Calculated properties

formula & method & cell volume per atom [A^3/atom] & lab value \\
\hline
B2 InRh & PBE & 17.0 & volume 16.32 Å³/atom (diffraction) \\